{"formula": "anti-Ruddlesden–Popper Ba4As2O", "sg": "I4/mmm", "xc": "SevenNet-l3i5 (machine-learned potential)", "average volume per atom [Å³ per atom]": 34.0}
{"formula": "tetragonal ordered PbS0.5Se0.5", "sg": "P4/mmm", "xc": "LDA", "average volume per atom [Å³ per atom]": 26.4}
{"formula": "MoWO6", "sg": "P4mm", "case": "+1.5% uniaxial strain along [100]", "xc": "PBEsol", "average volume per atom [Å³ per atom]": 14.0}
{"formula": "monoclinic Sc2Cd3SnO8", "sg": "Cm", "case": "+3% uniaxial deformation along [001]", "xc": "r2SCAN", "average volume per atom [Å³ per atom]": 14.1}
{"formula": "B2 CaCd", "xc": "r2SCAN", "average volume per atom [Å³ per atom]": 27.9}
{"formula": "monoclinic Mg2ZnO3", "sg": "C2/m", "xc": "rigid-ion Morse (force field)", "average volume per atom [Å³ per atom]": 9.4}
{"formula": "tetragonal Sr2HfNbO6", "sg": "P4/mmm", "xc": "PBEsol", "average volume per atom [Å³ per atom]": 13.4}
{"formula": "LaZn", "sg": "Pm-3m", "xc": "r2SCAN", "average volume per atom [Å³ per atom]": 26.5, "measured": "volume 26.37 Å³/atom (diffraction)"}